Computed values

Li2PdAl [F-43m]
functional: r²SCAN
ħω_p (r²SCAN): 7.62 eV
r2SCAN square-wire resistivity ρ (w = 8 nm, T = 300 K): 18.9 micro-ohm cm
electrical resistivity due to phonon scattering at 77 K, calculated with Ziman's formula and the r2SCAN functional: 1.05 micro-ohm cm
r2SCAN phonon-limited TCR at 300 K: 0.39 % per K
Drude relaxation time at 300 K (r2SCAN): 11.0 fs
resistivity ratio of the least conductive to the most conductive direction at the r2SCAN level: 1

CuNiLi<sub>5</sub>Si<sub>2</sub> [No. 156]
functional: r²SCAN
maximum zone-center phonon frequency without the nonanalytic correction: 476 cm-1
minimum optical vibrational frequency: 88 cm-1
r.m.s. frequency √⟨ω²⟩ of the vibrational modes: 308 cm-1

Cs<sub>3</sub>Bi (cesium bismuthide) [No. 225]
functional: r²SCAN
D<sub>calc</sub>: 4.87 g/cm3
energy above the lowest-energy combination of other phases: -93 meV atom⁻¹
measured: density = 4.92 g/cm³ (β)

TlBrO<sub>3</sub> [No. 160]
functional: DD-r²SCANH with spin-orbit coupling
theoretical bandgap: 5.79 eV

Nb12AlSiSb2 [Fm-3]
functional: GGA-PBEsol
total magnetic moment per atom: 0.00 μB per atom

BaRh2 [Fd-3m]
functional: r²SCAN+rVV10
D<sub>calc</sub>: 9.55 g/cm3
energy above the lowest-energy combination of other phases: -4 meV atom⁻¹
cohesive energy per atom: 4.78 eV/atom
electronic density of states at the Fermi level N(E<sub>F</sub>): 0.80 per eV per atom

La<sub>5</sub>TlTe<sub>8</sub> [No. 82]
functional: r²SCAN
theoretical bandgap: 1.38 eV

AlPd<sub>2</sub>Y [No. 194]
functional: phonons alone in r²SCAN, at 300 K
mean free path of conduction electrons at 300 K with the r2SCAN meta-GGA: 7.9 nm

MgCa<sub>3</sub>SiO<sub>6</sub> [No. 167], element: Ca
functional: a learned potential, harmonic, on a structure that the potential relaxed and DFT didn't
lowest Γ-point optical phonon frequency from a machine-learned potential (negative if imaginary): 190 cm-1
MLIP highest zone-center phonon frequency without the non-analytical correction: 718 cm-1
lowest vibrational wavenumber among modes that double the unit cell (machine-learned force field, negative when imaginary): 121 cm-1
frequency of the most unstable phonon mode with a machine-learned interatomic potential (negative, or 0 if all modes are stable): 0 cm-1
maximum phonon frequency (machine-learning potential): 790 cm-1
⟨ω<sub>ph</sub>⟩ (ML potential): 393 cm-1

Au<sub>3</sub>K<sub>2</sub> [No. 71]
functional: r²SCAN
transport spin polarization (negative if minority spins dominate): 0.0 %
min. plasma freq. over all directions: 2.45 eV
max. eigenvalue of the ω<sub>p</sub> tensor: 5.00 eV
resistivity–MFP product: 27.5 10⁻¹⁶ Ω m²
resistivity–mean free path product along the most favorable axis: 21.2 10⁻¹⁶ Ω m²
resistivity times electron mean free path along the axis where the product is largest: 59.9 10⁻¹⁶ Ω m²

NaMgSb [P4/nmm]
functional: r²SCAN
atomic volume: 27.3 Å³ per atom
measured: volume = 27.57 Å³/atom (diffraction)

Li2BaSnS4 [I-42m]
functional: r²SCAN
remark: without LO-TO splitting
top zone-centre optical mode: 356 cm-1